PBEsol+DMFT gives MnNiZn6 [I4/mmm] (at 12 GPa) a largest long-lived d-shell local moment in the paramagnetic state of 1.122 μB, a maximum instantaneous local moment of a d shell of 2.244 μB and a quasiparticle mass enhancement of 1.829.
PBEsol gives Rh$_2$CoNiAl$_4$ [No. 166] a mean density of states in a window of roughly ±0.2 eV centred on E$_F$ of 0.672 states/eV per atom.
HSE06 gives Li2Ba2AsBi [Pmma] a ρ$_{calc}$ of 5.235 g cm⁻³ and a mean nearest-neighbor separation of 2.970 Å.
r2SCAN+rVV10 gives ZnWO$_4$ [No. 15] a unit-cell edge length a of 6.456 Å, a unit-cell parameter b of 12.32 Å, a lattice constant c of 4.776 Å, a ρ$_{calc}$ of 7.348 g cm⁻³, a mean nearest-neighbor separation of 1.851 Å and a conventional unit cell angle β of 131.8 °. Experimentally, ZnWO4 (P2/c) has a density of 7.87 g/cm³.
SCAN+rVV10 gives La2Si2O7 [P21] an average electron effective mass of 1.25 m_0.
PET-MAD-S 1.6+D3(BJ) (machine-learned potential) gives Ne [P63/mmc] a volume per atom of 17 Å³ per atom.
DD-RSH-CAM predicts that Ca$_6$SO$_2$Br$_6$ [No. 162] (lattice fixed to that of Ca$_6$SO$_2$Cl$_6$) has a calculated energy band gap of 5.6 eV.
r2SCAN+D3(BJ) predicts that C$_{10}$Br$_8$N$_2$ [No. 14] (pressurized to 3 GPa) has a lowest optical phonon frequency at Γ (imaginary shown as negative) of 26.93 1/cm.
rev-vdW-DF2 gives LuInS$_3$ [No. 36] an E$_f$ of -1.4 eV/atom.
HSE06+D3(BJ) gives Sn5SSe5Te4 [P3m1] a calculated energy band gap of 0.0 eV.
LDA predicts that Ru$_3$Ga$_2$B$_2$ [No. 65] (lattice fixed to that of Ru$_3$Al$_2$B$_2$) has a mean density of states in a window of roughly ±0.2 eV centred on E$_F$ of 0.470 states/eV per atom.
r²SCAN predicts that Sn$_2$N$_2$Se [No. 194] has a volume per atom of 16 Å³ per atom.
r²SCAN gives V$_2$Ti$_2$O$_7$ [No. 227] (remark: doubtful: two programs disagree under PBEsol) a largest atomic spin magnetic moment of 1.935 μB.
r²SCAN gives Li$_2$Ba$_2$PBi [No. 187] a hole eff. mass (directional harmonic avg.) of 0.290 m_0.
rVV10 gives C$_{16}$H$_4$F$_6$N$_2$S$_2$ [No. 2] a volume per atom of 12 Å³ per atom. In experiments on it, the volume is 11.86 Å³/atom (93 K, diffraction).
PBEsol gives CoMgIn$_3$ [No. 221] a volume per atom of 23 Å³ per atom.
PBEsol predicts that Co$_6$RuNi [No. 25] has a volume per atom of 11 Å³ per atom.
PBEsol predicts that Zr$_3$Ga$_4$ [No. 71] (ε$_{biax}$ = +0.5% in the (001) plane) has a volume per atom of 18 Å³ per atom.
HSEsol gives Y$_6$Co$_4$AgAu [No. 139] (remark: doubtful) a volume per atom of 21 Å³ per atom.
HSE06+BSE gives Sr$_3$V$_2$O$_8$ [No. 5] (ε$_{biax}$ = -1.6% in the (001) plane) an E$_B$ of the lowest-lying direct exciton of 1.841 eV, a lowest optically allowed excitonic transition energy of 3.925 eV and a refractive index n at 589 nm with electron-hole interaction of 2.014.
PET-MAD-S 1.6 (machine-learned potential) gives BaLuTe$_2$H [No. 123] (lattice fixed to that of BaLuTe$_2$F) an arithmetic mean of the Voigt and Reuss shear moduli of 27.97 GPa, a Young's modulus (Voigt–Reuss–Hill average) of 67.75 GPa, a stiffness matrix element C11 of 100.4 GPa, a stiffness matrix element C12 of 23.95 GPa, a stiffness matrix element C13 of 7.72 GPa and a stiffness matrix element C33 of 77.95 GPa.
DD-PBE0 gives ordered AlSb$_{0.5}$P$_{0.5}$ [No. 122] (pressurized to 0.5 GPa) a calculated lowest direct bandgap of 1.222 eV and an optical transition energy (median) of 4.720 eV.
PBEsol predicts that TlSb2 [P6/mmm] (on the lattice of TlBi2) (remark: doubtful) has a mean Fermi speed of 9.562 10⁵ m/s.
MACE-MPA-0 (machine-learned potential) gives dhcp Co [P63/mmc] a volume per atom of 11 Å³ per atom. Experiment gives Co (Fm-3m) a volume of 11.17 Å³/atom (diffraction).